First-principles data

Calculations on a neutral sulfur-site vacancy (site 4 of 7) in NbW3S7Se [P3m1] (supercell size: 36 atoms) with PBE+D3(BJ) yield a mean outward shift of the defect site's first shell of neighbours of 0.108 Å and a largest shift of a host atom of 0.186 Å.
Calculations on a bismuth-for-silicon substitution in WGeSi [I4mm] (1 in every 9 substituted) with DFT (PBEsol) yield a lattice constant a of 3.291 Å, a lattice constant c of 8.137 Å, a mean distance from the doped site to its 10 nearest neighbours of 2.776 Å and a change in volume per atom of 3.702 %.
Calculations on a sheet of alpha-TiCl3 [R-3] (2 layers) with r²SCAN+rVV10 yield an electron affinity of 5.29 eV.
Calculations on WCrTe4 [P-6m2] with DFT (PBE) yield a density of states within about 0.4 eV of the Fermi level of 0.325 states/eV per atom and a largest spin moment on one atom of 0.000 μB.
Calculations on a (010) film of ZrSiN2F2 (about 7 Å thick, orientation given in the ordered crystal's axes, with bromine in place of the outermost fluorine) with HSE06@PBE yield a theoretical smallest direct gap of 4.291 eV.
Calculations on the (100) surface of Pd2GeSi [Pmn2_1] (slab thickness = 3.5 Å) with DFT (PBE) yield a surface energy of 1.02 J/m2.
With revPBE, we obtain for the (0001) surface of NiSi2 [P-3m1] (slab thickness = 10.6 Å) a work function of 5.29 eV. Experimentally, NiSi2 (Fm-3m) has a work function of 5.03 eV.
With r²SCAN+rVV10, we obtain for Hf2TiVO8 [Pm] a largest spin moment on one atom of 0.975 μB.
With MACE-MPA-0 (machine-learned potential), we obtain for a neutral W vacancy in WMoS4 [P-3m1] (36-atom cell, from the pure elements) (remark: doubtful: it includes the strain energy of another functional's geometry) a formation energy of 5.03 eV.
Calculations on TaNb2CN2 [Immm] with DFT (PBEsol) yield a volume of 10.7 Å³/atom.
With DFT (PBEsol), we obtain for the (11-20) surface of Fe3Ge2 [P-6m2] (3.9 Å film) a mean distance to the nearest neighbour of 2.380 Å, a distance between the film's outermost nuclei of 2.474 Å and a shortest distance between two atoms of 2.345 Å.
With DFT-LDA, we obtain for LuScTa2O8 [Cm] (remark: doubtful: it includes the strain energy of another functional's geometry) an energy of mixing from LuTaO4 and ScTaO4 in the C2/m structure of 8.607 meV/atom.
Calculations on LaCu2Si2 [I4/mmm] with DFT (PBE) (remark: doubtful: it includes the strain energy of another functional's geometry) yield a formation energy of -0.59 eV/atom.
Calculations on neutral lanthanum on the copper site in LaCu2Ge2 [I4/mmm] (supercell size: 25 atoms) with DFT (PBE) yield a density of states within about 0.4 eV of the Fermi level of 0.322 states/eV per atom.
With DFT (PBE), we obtain for a sheet of Ga4TeS3 (remark: doubtful) an ionization energy of 5.60 eV.
Calculations on the (001) surface of CrB-type ScSi [Cmcm] (12.7 Å film) with optB88-vdW yield a theoretical band gap of 0.00 eV. In experiments on bulk ScSi (Cmcm), the band gap is 0 eV (metallic, no gap).
With PW91, we obtain for a thallium-for-germanium substitution in a sheet of GeSe (25% Tl substitution) (remark: doubtful) a work function of 4.36 eV.
With PBE0, we obtain for zircon-type ThGeO4 a theoretical widest gap near the Fermi level of 6.568 eV and a theoretical gap between filled and empty levels of 6.568 eV.
With DFT (PBE), we obtain for ScAlO3 [R32] a formation energy of -3.18 eV/atom.
With PBE+D3(BJ), we obtain for a sheet of 2H-SnS2 [P-3m1] (2L) a theoretical band gap of 1.52 eV. In experiments on SnS2 (P-3m1), the band gap is 2.27 eV (monolayer).
With DFT-LDA, we obtain for a platinum-for-nickel substitution in Pt2Mo-type VNi2 (25% Pt substitution) a density of states within about 0.4 eV of the Fermi level of 0.795 states/eV per atom.
Calculations on YFePt4 [P-6m2] with DFT (PBEsol) yield a volume of 17.2 Å³/atom.
Calculations on the (001) surface of MoPt [Pmma] (slab thickness = 19.7 Å) with DFT (PBE) yield a density of states within about 0.2 eV of the Fermi level of 0.797 states/eV per atom.
Calculations on a bismuth-for-tellurium substitution in Mn3Se2Te [P-3m1] (1 in every 6 substituted) with DFT (PBEsol) yield a substitution energy of 1.28 eV.
With DFT-LDA, we obtain for Ru2CoCuAl8 [P4/mmm] a density of states within about 0.4 eV of the Fermi level of 0.403 states/eV per atom.
Calculations on Mn3Pt [P6_3/mmc] with DFT (r2SCAN) yield a theoretical band gap of 0.00 eV. Experimentally, Mn3Pt (cubic L1_2, Pm-3m) has a band gap of 0 eV (metallic, no gap).
With DFT (PBEsol), we obtain for Ag2Sb2TeSe3 [I4/mmm] (remark: doubtful: the cell and its end members may not have kept one structure) an energy of mixing from AgSbTe2 and AgSbSe2 in the P4/mmm structure of -2.538 meV/atom.
With r²SCAN+rVV10, we obtain for GeSb2SeTe3 [R3m] a theoretical band gap of 0.35 eV.
With DFT (PBEsol), we obtain for Rh [Fm-3m] a density of states within about 0.4 eV of the Fermi level of 1.372 states/eV per atom, a Drude plasma energy (mean over directions) of 10.13 eV and a resistivity times mean free path, ρλ (mean over directions) of 3.234 10⁻¹⁶ Ω m². Measurements on it find a plasma energy of 5.19 eV (from infrared Drude fit, optical). Measurements on Rh (Fm-3m) find a product of resistivity and mean free path of 4.5 10⁻¹⁶ Ω m² (film, by Fuchs' model, Fuchs-Sondheimer fit of resistivity against thickness).
With DFT (PBEsol), we obtain for In6P3Sb2As [P31m] a formation energy of -0.12 eV/atom.
With DFT (PBE), we obtain for the (010) surface of GeSiN2O [Cm] (7.5 Å film) an ionization energy of 6.49 eV.
Calculations on an arsenic-for-germanium substitution (site 2 of 3) in W4Ge3Si5 [Amm2] (1 in every 6 substituted) with optB88-vdW yield a density of states within about 0.4 eV of the Fermi level of 0.197 states/eV per atom.